Calculated properties

| Compound | Symmetry | System | Functional | Volume [Å^3/atom] | lab value |
|---|---|---|---|---|---|
| rhombohedral Ga3Al2N5 | #160 | -0.75% biaxial strain parallel to (0001) | DFT-r2SCAN | 10.9 | - |
| hexagonal V3Pb | #194 | -1% biaxial strain parallel to (0001) | PET-OMat-S (machine-learned potential) | 16.2 | unstrained V3Pb (Pm-3n): volume = 15.04 Å³/atom (diffraction) |
| rhombohedral Hf5C4N | #166 | +2.4% biaxial strain parallel to (0001) | DFT-r2SCAN | 12.7 | - |
| body-centered cubic Mo | - | Fmmm symmetry prior to relaxation | DFT-PBEsol | 15.3 | volume = 15.58 Å³/atom (diffraction) |
| orthorhombic Hf3ZrO8 | #38 | +0.8% uniaxial strain parallel to [100] | optB88-vdW | 11.1 | - |
| hexagonal WMoS4 | #187 | at 0.5 GPa | GFN1-xTB (tight binding) | 17.2 | - |
| rock-salt InN | #225 | - | SCAN | 12.5 | InN (P63mc): volume = 15.39 Å³/atom (diffraction) |
| cubic ScRu3C | #221 | - | PET-OMat-S (machine-learned potential) | 13.6 | - |